With vdW-DF-cx, we obtain for a neutral Sb-on-P antisite in In3GaPSb3 (space group Pmm2) (32-atom cell, from the pure elements) (remark: doubtful: it includes the strain energy of another functional's geometry) an E$_{form}$ of -0.13 eV. With DFT-LDA, we obtain for shcherbinaite (divanadium pentoxide) (remark: doubtful: it relaxed to a cell whose proportions differ from the given one's by over 8%) an average volume per atom of 11.6 A^3/atom. In experiments on it, the volume is 12.91 Å³/atom (diffraction). With PBE+D3, we obtain for RbK₃Se₂Br₆Cl₆ (space group #160) a computed E$_{gap}$ of 1.82 eV. Calculations on monoclinic GaAl$_{5}$ (space group C2/m) with r²SCAN yield a DOS within ~0.2 eV of E$_{F}$ of 0.378 states/eV per atom. With GGA-PBEsol, we obtain for neutral antisite C on the Mo sublattice in rhombohedral MoSiC$_{2}$ (space group R3m) (28-atom simulation cell) an average outward relaxation of the first-neighbor shell around the defect of -0.222 Å and a greatest distance moved by any host atom of 0.337 Å. Calculations on neutral H at an interstitial site in hexagonal TaW$_{2}$N$_{3}$ (space group P$\bar{6}$m2) (24-atom simulation cell) with GGA-PBEsol yield a DOS within ~0.4 eV of E$_{F}$ of 0.453 states/eV per atom. With r²SCAN, we obtain for hexagonal ordered Si$_{0.5}$Ge$_{0.5}$(10$\bar{1}$0) (space group P6$_{3}$mc) (6.8 Å thick hydrogen-passivated film) a computed E$_{g}$^dir of 1.251 eV. Calculations on the neutral N vacancy (next to 4 Ga) in orthorhombic ordered Ga$_{0.75}$Al$_{0.25}$N (space group Amm2) (32-atom simulation cell, with respect to the elemental phases) with DFT-LDA (remark: doubtful: it includes the strain energy of another functional's geometry) yield an E$_{form}$ of 4.58 eV. Calculations on Sn2S3Te (space group R-3m) with PET-OMAD-S (machine-learned potential) yield an E$_{form}$ of -0.33 eV atom⁻¹. With DFT-LDA, we obtain for cubic ordered InSb$_{0.75}$As$_{0.25}$ (space group P$\bar{4}$3m) (remark: doubtful) a highest Gamma-point phonon wavenumber of the calculated cell of 195.0 1/cm. Calculations on trigonal CdZn$_{2}$SSe$_{2}$(11$\bar{2}$0) (space group P3m1) (10.1-Å-thick slab) with HSE yield a computed E$_{gap}$ of 2.79 eV. Calculations on neutral N at an interstitial site in L12 MnNi$_{3}$ (space group Pm$\bar{3}$m) (32-atom simulation cell) with GGA-PBE yield a maximum atom-resolved spin moment of 3.345 Bohr magnetons.